Calculated properties

formula	symmetry	system	theory	remark	result	experiment
Fe$_{9}$Mo$_{3}$Tb	Imm2	-	PBE	-	lattice parameter a 4.768 Å; b lattice parameter 8.567 Å; unit-cell parameter c 8.591 Å	-
AgOSY	P3m1	-	PBE	doubtful: it includes the strain energy of another functional's geometry	ΔH$_{f}$ -1.47 eV/atom	-
Co$_{2}$PdSi$_{6}$	P$\bar{3}$m1	(10$\bar{1}$0) plane strained biaxially by -4.5%	PET-OMAD-S (machine-learned potential)	-	volume 13.0 Å³/atom	-
ordered Ba$_{0.5}$Sr$_{0.5}$ZrO$_{3}$	Fm$\bar{3}$m	P = 16 GPa	TPSS	-	CBM effective mass 0.46 m0	-
CaCu5-type Co$_{5}$La	P6/mmm	(0001) plane strained biaxially by +1%	PBEsol	-	ε$_{zz}$ (z normal to the (0001) plane) -0.994 %	-
RbAu3Se2	P-3m1	+1.5% uniaxial strain along [0001]	GW (G0W0@PBE)	-	calculated smallest valence-to-conduction band gap at the same k-point 2.608 eV	-
O$_{3}$WZn	R$\bar{3}$c	+1.5% [11$\bar{2}$0] uniaxial strain	PBEsol	-	volume 10.5 Å³/atom	-
FePtPd2Ni4	P4mm	-	EAM (force field)	-	volume 12.3 Å³/atom	-
Si$_{4}$TiVZr$_{2}$	Pmm2	-	AM05	-	average DOS within approximately ±0.2 eV of the Fermi level 0.516 states/eV per atom	-
Cl$_{6}$CsKTe	F$\bar{4}$3m	(111) plane strained biaxially by +4.5%	r2SCAN+D3(BJ)	-	calculated VBM–CBM gap 2.96 eV	-
AlN	-	sheet, uniaxial Δa/a$_{0}$ = +1.6%, with a the shortest lattice vector	PBE	-	total energy per atom referenced to zero strain 3.747 meV/atom; uniaxial membrane stress (negative in compression) 1.766 N/m	-
FeNi$_{3}$Pt	I4mm	(001)-plane biaxial strain: +2%, cell clamped out of plane	PBE	-	net magnetic moment μ 0.99 μ_B/atom	-
Ge$_{5}$Sn	I$\bar{4}$m2	-0.75% [001] uniaxial strain	LDA	-	average DOS within approximately ±0.2 eV of the Fermi level 0.045 states/eV per atom; total energy per atom referenced to zero strain 0.334 meV/atom; applied uniaxial stress (σ > 0 for tension) -0.577 GPa	-
LaScF6	P2/m	on the lattice of LaLuF6	PBE	-	average nearest-neighbour interatomic distance 2.243 Å; average distance from the Sc site to its 8 nearest neighbors 2.275 Å	-
CGe$_{2}$Si$_{2}$Ta	P3m1	-	PET-OMat-S (machine-learned potential)	without LO-TO splitting	highest optical phonon frequency at Γ 742 cm^-1	-
Sn2Cd2SeTe3	Pmm2	-	RPBE	-	average DOS within approximately ±0.2 eV of the Fermi level 0.202 states/eV per atom	-
CoRh	Pm$\bar{3}$m	-	PBEsol	doubtful	ΔH$_{f}$ 0.22 eV/atom	-
tetragonal HfO$_{2}$	-	(001) plane strained biaxially by -2%	PBEsol	doubtful	total energy per atom referenced to zero strain 17.76 meV/atom	-
Pt$_{2}$S$_{6}$Sn	P$\bar{3}$m1	(0001) plane strained biaxially by -1%	PBE+D3(BJ)	-	calculated VBM–CBM gap 0.35 eV	-
Ge2SiC	P-4m2	+1% biaxial strain in the (001) plane	revPBE+D3(BJ)	-	volume 16.4 Å³/atom	-
CrN$_{5}$NbW$_{3}$	P3m1	-	PW91	-	average DOS within approximately ±0.2 eV of the Fermi level 0.597 states/eV per atom; spin polarization near the Fermi level 19.40 %	-
BeHgS2	R3m	-	PBE	without LO-TO splitting	highest optical phonon frequency at Γ 578 cm^-1	-
ScTeCl	-	sheet, +3.6% uniaxial strain in its plane, at right angles to a shortest lattice vector, other dimensions held	r²SCAN	-	ionization energy 7.26 eV	-
MgZr$_{3}$	Pm$\bar{3}$n	-	PBEsol	-	volume 21.9 Å³/atom	-
ordered W$_{0.25}$Mo$_{0.75}$S$_{2}$	Pmm2	-	r2SCAN+D3(BJ)-ATM+SOC	doubtful	CBM effective mass 0.72 m0	-
CN$_{2}$Nb$_{3}$	Pmmn	(001)-plane biaxial strain: -3%, cell clamped out of plane	WC	-	average DOS within approximately ±0.4 eV of the Fermi level 0.424 states/eV per atom	-
FeNiPdPt	Pmmm	-	PBEsol	-	average DOS within approximately ±0.2 eV of the Fermi level 0.888 states/eV per atom; spin polarization near the Fermi level -54.53 %; maximum atom-resolved spin moment 3.120 μ_B	-
β-MoSi$_{2}$	-	-	r²SCAN	-	elastic stiffness coefficient c$_{33}$ 448.3 GPa; elastic stiffness coefficient c$_{44}$ 156.1 GPa; isotropic Poisson ratio (VRH) 0.202; polycrystalline longitudinal elastic wave velocity v$_{l}$ 8.349 km/s; polycrystalline transverse sound velocity 5.101 km/s; θ$_{D}$ from elastic constants 707.9 K	MoSi2 (I4/mmm): Debye temperature 684 K; MoSi2 (tetragonal, I4/mmm): Poisson's ratio 0.165 (298 K, about 95% dense, 5.966 g/cc)
ordered Hf$_{0.5}$Zr$_{0.5}$Se$_{2}$	P$\bar{4}$m2	-	WC	-	calculated VBM–CBM gap 0.21 eV	-
CuO$_{2}$Zn	P3m1	-	LDA	-	volume 11.0 Å³/atom	-
Mo3ReS8	P-6m2	at 1.5 GPa	LDA	-	average DOS within approximately ±0.4 eV of the Fermi level 0.259 states/eV per atom	-
α-As$_{2}$Te$_{3}$	C2/m	-	PET-OMat-S+D3(BJ) (machine-learned potential)	-	volume 27.6 Å³/atom	volume 28.25 Å³/atom (diffraction)